Simulation summary

tetragonal Pd4W (I4/m) by PBEsol → cell volume per atom 14.5 Å³/atom
cubic C2N4Si (Pn-3m) by r2SCAN → cell volume per atom 20.9 Å³/atom
monoclinic Mo6Nb (C2/m) by r2SCAN → cell volume per atom 16.0 Å³/atom
high-temperature hexagonal barium aluminum oxide by SOGGA11 → cell volume per atom 15.7 Å³/atom [lab value: volume = 14.82 Å³/atom (diffraction)]
Na4OI2 (I4/mmm) by PBEsol → cell volume per atom 24.3 Å³/atom [lab value: volume = 24.67 Å³/atom (diffraction)]
SrSnS3 (R-3) by HSE06 → cell volume per atom 25.8 Å³/atom
hexagonal CrTi3Zr2 (P63/mmc) by HISS → cell volume per atom 18.2 Å³/atom
TiMnCrO6 (P312) by r2SCAN (remark: not the ground state) → cell volume per atom 9.6 Å³/atom
tetragonal GaMg8 (I4/mmm) by MACE-MPA-0 (machine-learned potential) → cell volume per atom 22.0 Å³/atom
Ti2ZnAl3 (Cmmm) by r2SCAN → cell volume per atom 15.5 Å³/atom
Ag4CuAl3 (P2/m) by PBEsol → cell volume per atom 15.5 Å³/atom
monoclinic Br5SbSr4 (C2/m) by HSE06 → cell volume per atom 39.4 Å³/atom
hexagonal In6LaY2 (P6/mmm) by PBEsol → cell volume per atom 25.3 Å³/atom
TaW5 (C2/m) by PBEsol → cell volume per atom 15.9 Å³/atom
trigonal Cl6CsLiTe (P312) by PBEsol → cell volume per atom 32.5 Å³/atom
Pd3NiS8 (R-3m) by r2SCAN+D3(BJ) → cell volume per atom 18.8 Å³/atom
rhombohedral CuNi2Sn4 (R-3m) by PBEsol → cell volume per atom 18.4 Å³/atom
triclinic NiPtS4 (P-1) by r2SCAN+rVV10 → cell volume per atom 17.2 Å³/atom
monoclinic Pb2SeSrTe2 (C2/m) by MACE-MPA-0 (machine-learned potential) → cell volume per atom 34.5 Å³/atom
tetragonal BaIn2PdPt (P4/nmm) by r2SCAN → cell volume per atom 24.6 Å³/atom
orthorhombic Cr7Ge2MnSi2W4 (Fmm2) by r2SCAN → cell volume per atom 13.2 Å³/atom
monoclinic Cd2Cu4S5Si2Te3 (Pm) by PBEsol → cell volume per atom 21.6 Å³/atom
orthorhombic AgPbSm (Cmc21) by MACE-MPA-0 (machine-learned potential) → cell volume per atom 25.9 Å³/atom
orthorhombic AsBi3La4O4Ti2Zn2 (Fmm2) by PBEsol → cell volume per atom 20.9 Å³/atom
AgBSe2 (P-1) by r2SCAN+D3(BJ) → cell volume per atom 24.1 Å³/atom
Ba2SrLa4O9 (R3) by MACE-MPA-0 (machine-learned potential) → cell volume per atom 19.6 Å³/atom
hexagonal Ni3Rh (P63/mmc) by PBEsol → cell volume per atom 11.4 Å³/atom
trigonal GaRh3Sc2 (P-3m1) by r2SCAN → cell volume per atom 15.4 Å³/atom
monoclinic Br2OY2 (C2/m) by rVV10 → cell volume per atom 25.8 Å³/atom
Sb2ScAlO6 (R3m) by PBEsol → cell volume per atom 12.8 Å³/atom
monoclinic Cu2MgSi2Sr (C2/m) by PET-OMat-S (machine-learned potential) → cell volume per atom 18.5 Å³/atom
Cu2ZnSnS4 (Pmn21) by PET-OMAD-S (machine-learned potential) → cell volume per atom 19.4 Å³/atom [lab value: Cu2ZnSnS4 (I-4): volume = 20.02 Å³/atom (293 K, diffraction)]